DFT results

[DFT (PBEsol)] RuLuB (P-62m, No. 189), +2% biaxial strain in the (0001) plane, other dimensions held (remark: doubtful): density of states within about 0.2 eV of the Fermi energy = 0.784 states/eV per atom, strain energy = 13.32 meV atom⁻¹
[r2SCAN meta-GGA] Ta4NbN5 (P-6m2): density of states within about 0.2 eV of the Fermi energy = 0.028 states/eV per atom, G_VRH = 254.4 GPa, Young's modulus (Voigt–Reuss–Hill average) = 616.0 GPa, C11 = 669.1 GPa, C12 = 208.2 GPa, C13 = 148.8 GPa
[r2SCAN+D3(BJ)] BiSnCuAu (Pmm2, No. 25): density of states within about 0.2 eV of the Fermi energy = 0.393 states/eV per atom
[r2SCAN meta-GGA] RuZnP2 (R3m, No. 160): density of states within about 0.2 eV of the Fermi energy = 0.674 states/eV per atom, mean Fermi velocity ⟨v_F⟩ = 3.965 10⁵ m/s
[SCAN] SnCdSSe (P4/mmm, No. 123): density of states within about 0.2 eV of the Fermi energy = 0.157 states/eV per atom, mean Fermi velocity ⟨v_F⟩ = 7.407 10⁵ m/s
[DFT-LDA] LiNbO3-type FeTiO3, +1.5% biaxial strain in the (0001) plane (remark: doubtful): density of states within about 0.2 eV of the Fermi energy = 0.415 states/eV per atom, spin polarisation in the vicinity of the Fermi level = -100 %
[DFT (PBEsol)] Ni3Mn3AsP2 (P-6, No. 174), +2.4% biaxial strain in the (0001) plane: density of states within about 0.2 eV of the Fermi energy = 0.715 states/eV per atom, spin polarisation in the vicinity of the Fermi level = -62.71 %, largest local spin magnetic moment μ_spin = 2.312 μB, strain energy = 11.02 meV atom⁻¹, average in-plane normal stress (+ tensile, − compressive) = 6.129 GPa
[DFT (PBEsol)] NiFe2 (Fd-3m, No. 227): density of states within about 0.2 eV of the Fermi energy = 0.867 states/eV per atom, spin polarisation in the vicinity of the Fermi level = -32.03 %, largest local spin magnetic moment μ_spin = 1.944 μB
[revPBE] LaCrGe3 (P63/mmc), -2% biaxial strain in the (0001) plane: density of states within about 0.2 eV of the Fermi energy = 0.362 states/eV per atom, spin polarisation in the vicinity of the Fermi level = -60.86 %, largest local spin magnetic moment μ_spin = 1.363 μB; vs experimental value: unstrained LaCrGe3 (hexagonal perovskite, P63/mmc): ordered moment = 1.4 μB (for Cr, 5 K, neutron powder diffraction)
[r2SCAN meta-GGA] SnCe3 (Pm-3m, No. 221): density of states within about 0.2 eV of the Fermi energy = 1.594 states/eV per atom, mean Fermi velocity ⟨v_F⟩ = 1.712 10⁵ m/s, spin polarisation in the vicinity of the Fermi level = 48.28 %, largest local spin magnetic moment μ_spin = 1.286 μB
[BLYP] NbHg6 (Fm-3m): density of states within about 0.2 eV of the Fermi energy = 0.868 states/eV per atom
[DFT (PBE)] L12 PtFe3 (Pm-3m, No. 221), at 3 GPa: density of states within about 0.2 eV of the Fermi energy = 1.038 states/eV per atom, mean Fermi velocity ⟨v_F⟩ = 3.013 10⁵ m/s, spin polarisation in the vicinity of the Fermi level = -63.64 %, largest local spin magnetic moment μ_spin = 2.736 μB; vs experimental value: PtFe3 (ordered fcc, Pm-3m) at ambient pressure: ordered moment = 2.7 μB (for Fe)